tetragonal ZrGaAl2 in I4/mmm, tetragonal, neutral Ga-on-Al antisite (GaAl), cell size N_atoms = 36 | PBEsol | electronic DOS in a window of about ±0.4 eV centered on the Fermi energy: 0.328 states/eV per atom
β-GaSe in P6_3/mmc, hexagonal, substitutional Ti on the Ga site (TiGa), 1-in-16 replacement | DD-PBE0 (remark: doubtful) | calculated maximum bandgap in the neighbourhood of the Fermi energy: 0.476 eV; vs experiment: undoped GaSe (P63/mmc): band gap 1.98 eV (295 K, optical absorption)
HfZr2S3Se3 in R3 | HSE06+D3 | volume per atom: 24.5 Å^3/atom
tetragonal YTaGe in P4/nmm, tetragonal, (100) surface plane, thickness t = 6.0 Å | HSE06 | electronic DOS in a window of about ±0.2 eV centered on the Fermi energy: 0.973 states/eV per atom
monoclinic FeCr2Se4 in C2/m, monoclinic, (110) surface plane, thickness t = 17.0 Å | r2SCAN | magnetic moment per atom: 1.24 μB per atom
VAu8 in I4/mmm, (001) surface, 4.0 Å film | HSE06 (remark: not the ground state) | vacuum work function: 4.96 eV
Fe7Si in I4/mmm, (100) surface, 9.8 Å film | r2SCAN (remark: doubtful: it includes the strain energy of another functional's geometry) | surface energy per unit area: 2.32 J m-2
cubic MnCoPtGa in F-43m, cubic | r2SCAN | calculated electronic band gap: 0.00 eV